CeRh2B2C (I4/mmm): calculated and measured properties

Lattice constant c
- expt.: 10.176 Å (diffraction)
- calculated, DFT-r2SCAN: 10.17 Å

Band gap
- expt.: 0 eV (a metal, no gap)
- calculated, BEEF-vdW: 0.00 eV
- calculated, DFT (LDA): 0.00 eV
- calculated, DFT-r2SCAN: 0.00 eV
- calculated, DFT-PBE: 0.00 eV
- calculated, DFT-PBEsol: 0.00 eV

Volume
- expt.: 12.52 Å³/atom (diffraction)
- calculated, DFT-PBEsol: 12.27 Å³/atom
- calculated, DFT-PBE: 12.6 Å³/atom
- calculated, DFT-r2SCAN: 12.52 Å³/atom
- calculated, PET-OMat-S (machine-learned potential): 12.61 Å³/atom

Lattice constant a
- expt.: 3.843 Å (diffraction)
- calculated, DFT-r2SCAN: 3.837 Å